{"compound": "YZr₃N₄", "space_group": "Pm3̄m", "method": "DFT (LDA)", "volume per atom [Å3/atom]": 12}
{"compound": "La₂AgC", "space_group": "R3̄m", "method": "mBEEF", "volume per atom [Å3/atom]": 25}
{"compound": "Y₃AuZn₂", "space_group": "P4/mmm", "method": "DFT (PBEsol)", "volume per atom [Å3/atom]": 22}
{"compound": "ZnCuGaAl", "space_group": "Cmme", "method": "optB88-vdW", "volume per atom [Å3/atom]": 15}
{"compound": "Ir2Cu2Pt", "space_group": "C2/m", "method": "PET-OMat-S (machine-learned potential)", "volume per atom [Å3/atom]": 14}
{"compound": "lithium niobite (LiNbO₂)", "space_group": "P6₃/mmc", "experimental value": "volume 9.66 Å³/atom (diffraction)", "method": "LDA+U", "volume per atom [Å3/atom]": 9}
{"compound": "Zr₃Sb₂O₃", "space_group": "Cmcm", "method": "r2SCAN+D3(BJ)-ATM", "volume per atom [Å3/atom]": 21}
{"compound": "rutile MoO2", "space_group": "P42/mnm", "experimental value": "volume 11.02 Å³/atom (diffraction)", "method": "hybrid DFT (HSE06)", "volume per atom [Å3/atom]": 11}
{"compound": "P₂Sb₂S₃", "space_group": "R3̄m", "method": "r2SCAN+D3(BJ)", "volume per atom [Å3/atom]": 21}
{"compound": "AuZn", "space_group": "P4/nmm", "experimental value": "AuZn (Pm-3m): volume 15.58 Å³/atom (diffraction)", "method": "r2SCAN+SOC", "volume per atom [Å3/atom]": 16}
{"compound": "BaCu₂BP", "space_group": "I4mm", "method": "vdW-DF", "volume per atom [Å3/atom]": 19}
{"compound": "NaGeO6I", "space_group": "P312", "method": "hybrid DFT (HSE06)", "volume per atom [Å3/atom]": 13}
{"compound": "KIrS₂", "space_group": "P6₃/mmc", "method": "DFT (PBEsol)", "volume per atom [Å3/atom]": 19}
{"compound": "ordered In₀.₂₅Ga₀.₇₅Sb", "space_group": "Pmm2", "method": "DFT (LDA)", "volume per atom [Å3/atom]": 29}
{"compound": "Mg₂Ga", "space_group": "P6̄2m", "experimental value": "Mg2Ga (P-62c): volume 20.15 Å³/atom (diffraction)", "method": "PET-MAD-S 1.6 (machine-learned potential)", "volume per atom [Å3/atom]": 20}
{"compound": "Sc₃SnO", "space_group": "Pm3̄m", "method": "DFT (LDA)", "volume per atom [Å3/atom]": 16}